Computed values

With r2SCAN+rVV10, we obtain for CO2 (space group Pa-3) (remark: doubtful: it includes the strain energy of another functional's geometry) a formation energy from the elements of -1.36 eV atom⁻¹. In experiments on CaF2 (Fm-3m) at ambient pressure, the volume is 13.50 Å³/atom (100 K, diffraction). Calculations on hexagonal CaF2 (space group P6_3/mmc) (at 8 gigapascals) with SevenNet-0 (machine-learned potential) yield a volume of 11.4 Å^3/atom. Calculations on Hg3ZnTe4 (space group Pmm2) with MACE-MPA-0 (machine-learned potential) yield a volume of 35.1 Å^3/atom. In the lab, SiO2 (P41212) shows a volume of 14.27 Å³/atom (diffraction). Calculations on low cristobalite (SiO2) with non-SCC DFTB (tight binding) yield a volume of 13.5 Å^3/atom. Calculations on tetragonal Pt2P (space group P4/mmm) with SCAN yield a density of states within about 0.4 eV of the Fermi energy of 0.336 states/eV per atom. With PBEsol, we obtain for rhombohedral ZnKN3O6 (space group R3) (remark: doubtful) a harmonic mean of the directional hole effective masses of 1.542 m₀. With PET-OMat-S (machine-learned potential), we obtain for hexagonal NiRu2Mo3 (space group P-6m2) a formation energy from the elements of 0.11 eV atom⁻¹. With LDA, we obtain for tetragonal TiCo2Mo (space group I-4m2) (at 10 gigapascals) a density of states within about 0.2 eV of the Fermi energy of 1.042 states/eV per atom and a ⟨v_F⟩ of 2.599 10⁵ m/s. With DD-r2SCANH, we obtain for triclinic C23H11F5Te2S2 (space group P-1) a computed band-gap energy of 2.75 eV. Calculations on ZnN6 (space group C2) (+1.6% biaxial strain in the (010) plane) with r2SCAN yield a computed direct gap E_g,dir of 3.808 eV. Calculations on orthorhombic CS2 (space group Pbcn) (at 1.5 gigapascals) with r2SCAN+D3(BJ) yield a volume of 22.7 Å^3/atom. With DD-r2SCANH, we obtain for trigonal ZrCaSeO6 (space group P312) (constrained to the CaZrTeO6 lattice) a computed band-gap energy of 4.38 eV. With LDA, we obtain for triclinic C14H22CuN4 (space group P-1) (remark: doubtful) an electron band mass of 5.17 m₀. In the lab, unstrained Y2O3 (cubic, Ia-3) shows a band gap of 6.0 eV. With HSE06, we obtain for cubic Y2O3 (space group Ia-3) (constrained to the La2O3 lattice) a computed band-gap energy of 4.89 eV. Calculations on tetragonal ordered In0.8Ga0.2Sb (space group I-4) (+6.75% [001]/[100] shear strain) with PBEsol yield a mean nearest-neighbor separation of 2.727 angstrom, a shortest In nearest-neighbour distance of 2.792 angstrom and a longest In–neighbour distance in the first coordination sphere of 2.854 angstrom. Calculations on tetragonal Sn2Cu2Y (space group P4/nmm) with PBEsol yield a formation energy from the elements of -0.40 eV atom⁻¹. Calculations on Ni3Sb (space group P63/mmc) (at 10 GPa) with r2SCAN yield an a-axis lattice constant of 5.149 angstrom, a lattice constant c of 4.172 angstrom, a density of 10.33 g cm⁻³, a mean nearest-neighbor separation of 2.525 angstrom, a shortest Sb nearest-neighbour distance of 2.575 angstrom and a longest Sb–neighbour distance in the first coordination sphere of 2.584 angstrom. With HSE06, we obtain for cubic Ti3Ta5 (space group Im-3m) a bulk elastic modulus of 167 GPa. Calculations on monoclinic Ti2PtPd (space group Pm) with RPA@r2SCAN (remark: doubtful: it includes the strain energy of another functional's geometry) yield a formation energy from the elements of -0.76 eV atom⁻¹. With HSE06, we obtain for rhombohedral ordered ScP0.8Sb0.2 (space group R-3m) (constrained to the Y5P4Sb lattice) a density of states within about 0.2 eV of the Fermi energy of 0.140 states/eV per atom. With PBEsol, we obtain for tetragonal NiVBaP2 (space group I-4m2) (+2% biaxial strain in (001), no Poisson relaxation) a net magnetization of 0.19 μ_B/atom. Calculations on trigonal CoIrRu (space group P3m1) with LDA (remark: doubtful: it includes the strain energy of another functional's geometry) yield a formation energy from the elements of 0.04 eV atom⁻¹. With HSE06, we obtain for orthorhombic Al4RhCu (space group Cmmm) (remark: doubtful: it includes the strain energy of another functional's geometry) a formation energy from the elements of -0.55 eV atom⁻¹. With r2SCAN, we obtain for tetragonal AlCuFe (space group P4/nmm) (moments alternating up-down-up-down) (remark: doubtful) an energy relative to the FM-initialized state of 536.6 meV per Fe atom. Calculations on tetragonal Cu3AgMo2Nb2 (space group P4mm) with TM yield a computed band-gap energy of 0.00 eV. Calculations on Nb2MoNi (space group P4/mmm) with RPA@PBEsol (remark: doubtful: it includes the strain energy of another functional's geometry) yield a formation energy from the elements of -0.07 eV atom⁻¹. Calculations on orthorhombic Au2BaSiSe4 (space group I222) with optB88-vdW yield a computed band-gap energy of 0.61 eV. With PBEsol, we obtain for hexagonal Sn2InFe3 (space group P6/mmm) (at 16 gigapascals) an a-axis lattice constant of 5.075 angstrom, a lattice constant c of 4.187 angstrom, a density of 9.242 g cm⁻³, a mean nearest-neighbor separation of 2.543 angstrom, a shortest In nearest-neighbour distance of 2.537 angstrom and a longest In–neighbour distance in the first coordination sphere of 2.537 angstrom. As measured, PtS (tetragonal, B17, P42/mmc) has a band gap of 0.64 eV (polycrystal, thermal gap, p-type). With LDA, we obtain for cubic PtS (space group Fm-3m) a computed band-gap energy of 0.00 eV. With LDA, we obtain for tetragonal MgB2Te4 (space group I4/m) a volume of 24.3 Å^3/atom. Calculations on β-PbO (space group Pbcm) (under uniaxial strain of -0.8% in the [001] direction) with rev-vdW-DF2 yield an electron band mass of 0.33 m₀. With HSE06+D3, we obtain for trigonal Sn3TiSSe7 (space group P3m1) (biaxially strained by -0.75% in the (0001) plane) an a-axis lattice constant of 3.702 angstrom, a lattice constant c of 25.22 angstrom, a density of 5.484 g cm⁻³, a mean nearest-neighbor separation of 2.631 angstrom, a shortest Se nearest-neighbour distance of 2.579 angstrom and a longest Se–neighbour distance in the first coordination sphere of 2.670 angstrom.